Computed values

half-Heusler SnPtTi was studied in DFT (LDA), where its lowest Γ-point phonon frequency excluding acoustic modes (imaginary reported as negative) equals 187.6 cm-1, its direction-averaged optical dielectric constant equals 19.93, its static refractive index n(0) averaged over directions equals 4.464 and its optical birefringence (extraordinary minus ordinary) equals 0.000.
VMoS2Se2 (space group #187) was studied in DFT (LDA) (remark: doubtful: it includes the strain energy of another functional's geometry), where its formation energy equals -0.95 eV atom⁻¹.
TiHfSi4 (space group #38) (biaxial ε∥ = -3%, (001) plane) was studied in DFT-PBE, where its electronic density of states near the Fermi level (within about 0.2 eV) equals 0.236 states/eV per atom, its E(ε) − E(0) equals 28.39 meV/atom and its average in-plane stress (tensile positive) equals -10.29 GPa.
Within PET-OMat-S+D3(BJ) (machine-learned potential), cinnabar HgTe (under biaxial strain of +2% in the (0001) plane, other dimensions fixed) is found to have an E(ε) − E(0) of 4.109 meV/atom and an average in-plane stress (tensile positive) of 0.967 GPa.
P (space group #64) (biaxial ε∥ = +0.8%, (010) plane) was studied in PBE+D3(BJ), where its volume equals 17.9 Å³ per atom. In experiments on unstrained P (Cmce), the volume is 19.03 Å³/atom (293 K, diffraction).
CuSiP2 (space group #122) was studied in PET-OMat-S (machine-learned potential) (remark: without LO-TO splitting), where its highest optical phonon frequency at Γ equals 447 cm-1.
Within SCAN, B2 FeRh (space group Pm-3m) is found to have a volume of 13.1 Å³ per atom. As measured, it has a volume of 13.41 Å³/atom (diffraction).
Within MACE-MPA-0 (machine-learned potential), SnSSe (space group #9) is found to have a volume of 31.3 Å³ per atom.
BiPd (space group Cmc21) was studied in LAK, where its calculated E_gap equals 0.00 eV. In the lab, BiPd (Cmc21) shows a band gap of 0 eV (orthorhombic, a metal, no gap).
Au2RbCs (space group #225) was studied in r2SCAN+rVV10, where its G_VRH equals 8.83 GPa, its modulus of elasticity (Hill average) equals 22.65 GPa, its elastic stiffness constant C11 equals 25.35 GPa, its elastic stiffness constant C12 equals 13.45 GPa and its elastic stiffness constant C44 equals 11.50 GPa.
PtNi (space group #44) was studied in MACE-MPA-0 (machine-learned potential), where its formation energy equals -0.07 eV atom⁻¹. Experiment gives PtNi (P4/mmm) a formation enthalpy of -19 kJ/mol, or -0.096 eV/atom (298 K, calorimetry).
MgCdZnO3 (space group P3m1) (+1.5% uniaxial strain along [0001]) was studied in GW (G₀W₀@PBE), where its calculated smallest valence-to-conduction band gap at the same k-point equals 1.128 eV.
Within DFT-PBEsol, In3GaN4 (space group P-43m) (+1.5% biaxial strain in the (001) plane, other dimensions held) is found to have an E(ε) − E(0) of 5.762 meV/atom and an average in-plane stress (tensile positive) of 4.391 GPa.
Within r2SCAN+rVV10, Cu3ZnS4 (space group #99) is found to have an electronic density of states near the Fermi level (within about 0.2 eV) of 0.347 states/eV per atom.
Pt3Co3Fe2 (space group #115) (uniaxial [001] strain of -2.4%) was studied in MACE-MPA-0 (machine-learned potential), where its volume equals 13.2 Å³ per atom.
Within DFT-HSE06, TiSrN2 (space group #129) is found to have a calculated E_gap of 1.86 eV. When TiSrN2 (P4/nmm) is measured, the band gap is 1.63 eV (polycrystal, optical absorption edge).
Within rev-vdW-DF2, B2O3 (space group #167) (remark: doubtful) is found to have a directionally averaged hole effective mass (harmonic mean) of 1.944 mₑ.
ZnCdO2 (space group #156) (biaxial ε∥ = +0.75%, (0001) plane) was studied in revPBE, where its volume equals 15.1 Å³ per atom.
Within DFT-r2SCAN, YAlN2 (space group I41/amd) is found to have a volume of 11.9 Å³ per atom.
Within DFT-r2SCAN, GeSi4C5 (space group P3m1) (remark: without LO-TO splitting) is found to have a highest optical phonon frequency at Γ of 932 cm-1.
Within DFT (LDA), In2Sc3N5 (space group #12) is found to have a me* of 0.55 mₑ.
Within MACE-MPA-0 (machine-learned potential), Pb3N2P2 (space group #6) (remark: doubtful: it relaxed to a cell whose proportions differ from the given one's by over 8%; without LO-TO splitting) is found to have a highest optical phonon frequency at Γ of 490 cm-1.
Within rev-vdW-DF2, Ti2NBr (space group #25) (biaxial ε∥ = +0.75%, (001) plane) is found to have an electronic density of states near the Fermi level (within about 0.2 eV) of 0.567 states/eV per atom and an average vF of 2.185 10⁵ m/s.
Within DFT-PBEsol, BiInRh2Sm (space group #107) is found to have a volume of 22.3 Å³ per atom.
Within rVV10, WMo3Se8 (space group P-6m2) is found to have a formation energy of -0.55 eV atom⁻¹.
Fe8WHf3 (space group #156) was studied in PET-OMat-S (machine-learned potential), where its formation energy equals -0.21 eV atom⁻¹.
Within DFT-r2SCAN, PrScAgZn (space group P4mm) is found to have an electronic density of states near the Fermi level (within about 0.2 eV) of 1.056 states/eV per atom, an average vF of 2.722 10⁵ m/s, a spin polarization P close to the Fermi level of 43.48 % and a largest local magnetic moment (spin contribution) of 2.332 μB.
Within SevenNet-l3i5 (machine-learned potential), γ′-Fe4C (uniaxial [111] strain of +3%) is found to have an E(ε) − E(0) of 4.327 meV/atom and a uniaxial stress (tension positive) of 4.512 GPa.
Within vdW-DF-cx, Zr3Ta3Sb4 (space group Amm2) (remark: doubtful) is found to have an electronic density of states near the Fermi level (within about 0.2 eV) of 0.777 states/eV per atom.
BSb3As4 (space group #38) was studied in LAK, where its electronic density of states near the Fermi level (within about 0.2 eV) equals 0.288 states/eV per atom.
GaI3O9 (space group #173) was studied in DFT (LDA), where its calculated smallest valence-to-conduction band gap at the same k-point equals 3.042 eV. Experimentally, it has an optical gap of 3.94 eV (at an unstated temperature, by optical measurement).
cubic perovskite YAlO3 (space group Pm-3m) was studied in MACE-MPA-0 (machine-learned potential), where its lowest Γ-point phonon frequency excluding acoustic modes (imaginary reported as negative) equals -47.15 cm-1.